Ni₄FeS₄ (space group I-42m) by r2SCAN => volume 14.9 Å³/atom
SrPdCd₄ (space group Pmma) by r2SCAN => volume 23.7 Å³/atom
Hg₁₆CdBe₁₅Te₃₂ (space group I-4) by HSEsol => E_form -0.36 eV per atom
Sn₆SiO₈ (space group F-43m) by HSE06 => magnetic moment 0.00 μB per atom
Sb₂Se₂S (space group R-3m) by HSE06+D3 => magnetic moment 0.00 μB per atom
Th2Mg3Cd (space group P63/mmc), (11-22) surface by r2SCAN+rVV10 => surface formation energy 1.22 J m-2
HfZr₄O (space group C2/c), (71-1) surface by r2SCAN => surface formation energy 1.98 J m-2
La₇TeI₁₂ (space group R-3) by r2SCAN+rVV10 => B0 22 GPa
PbLa₂S₄ (space group I-42d) by HSE06 => calculated minimum direct band gap 3.09 eV, calculated band gap including spin-orbit coupling 2.55 eV
tetragonal TlInSe2 (space group I4/mcm), (110) surface by r2SCAN+rVV10 => valence band maximum below the vacuum level 4.63 eV
CaCdBi2 (space group I4/mmm) by r2SCAN (remark: another defect is cheaper) => formation energy of the most stable exchange antisite pair 1.34 eV
ordered Mg₀.₁₂₅Cd₀.₈₇₅Te (space group F-43m) by r2SCAN+rVV10 => shear modulus 13 GPa, Young's modulus 37 GPa
Hf₃SiN (space group Cmcm) by r2SCAN => density ρ 12.13 g/cm3, cohesive energy (E_coh) 6.96 eV per atom, DOS(EF) 0.398 per eV per atom
Sc₅ZrCu₄ (space group P4/mmm) by r2SCAN => density ρ 5.17 g/cm3, formation energy with respect to competing phases 20 meV per atom, cohesive energy (E_coh) 4.35 eV per atom, DOS(EF) 0.74 per eV per atom
Zr₃O (space group R-3c) by r2SCAN+rVV10 => E_form -1.55 eV per atom
MgZrO₃ (space group R3c), Brᵢ by the study of a defect (r2SCAN, against HSE06's band edges) => E_form (mid-gap Fermi level, growth conditions favoring the defect) 6.82 eV, interstitial formation energy at mid-gap (elemental reference) 5.74 eV
Ti₄Rh₄InSb₃ (space group P-43m) by r2SCAN => shear modulus 49 GPa, Young's modulus 131 GPa
GaAlTeO₆ (space group P4₂nm) by r2SCAN+rVV10 => E_form -2.11 eV per atom
BiScTeO₆ (space group P-31c) by r2SCAN+rVV10 => CB to CB+1 separation ΔE at the CBM k-point 1.15 eV, minimum VB1–VB2 splitting over states near the VBM 1.07 eV, hole effective mass in the lightest direction 0.55 mₑ, mh* along the heaviest direction 0.73 mₑ, splitting between the spin-up and spin-down valence band maxima 0.00 eV, energy separation between the highest and second-highest valence bands at the VBM k-point 1.21 eV
Ti₅Si₃C (space group P6₃/mcm), (10-11) surface by PBEsol => surface formation energy 2.49 J m-2
Mg₄PdGa (space group F-43m) by r2SCAN => density ρ 3.95 g/cm3, formation energy with respect to competing phases 17 meV per atom, cohesive energy (E_coh) 2.64 eV per atom, DOS(EF) 0.30 per eV per atom
Ba2WO3F4 (space group Cc) by r2SCAN+rVV10 => volume 15.4 Å³/atom; vs experiment: volume = 15.59 Å³/atom (diffraction)
HfZr₂Rh₃ (space group Cmcm) by r2SCAN+rVV10 => E_form -0.86 eV per atom
NaCu₃Se₂ (space group C2/m) by r2SCAN+rVV10 => E_form -0.43 eV per atom
Ca3Al2P4 (space group C2/c) by r2SCAN => density ρ 2.47 g/cm3, formation energy with respect to competing phases -35 meV per atom, cohesive energy (E_coh) 4.19 eV per atom; vs experiment: density = 2.474 g/cm³ (monoclinic, 200 K, calculated from X-ray cell)
Sr16Y7AlTa8O48 (space group I4/m) by HSE06 => calculated band gap including spin-orbit coupling 5.28 eV
LiBeAs (space group P4/nmm) by r2SCAN+rVV10 => B0 58 GPa
AlTaO₄ (space group C2/m) by HSE06 => E_form -3.06 eV per atom
beta-SnS (space group Cmcm) by r2SCAN => clamped-ion permittivity ε∞ computed with the r2SCAN functional 16.59; vs experiment: SnS (Pnma): electronic permittivity = 19 (single crystal, along b, 300 K, oscillator fit to polarised far-infrared reflectivity)
moncheite (PtTe₂) by r2SCAN+D4 => E_exf 23.2 meV/Å²
Bi₂Sn₂Te₅ (space group P-3m1) by HSE06+D3 => calculated minimum direct band gap 0.48 eV, calculated band gap including spin-orbit coupling 0.07 eV, density ρ 7.59 g/cm3, formation energy with respect to competing phases 0 meV per atom
K₂GeAs₂ (space group Ibam), (010) surface by r2SCAN+rVV10 => surface formation energy 0.27 J m-2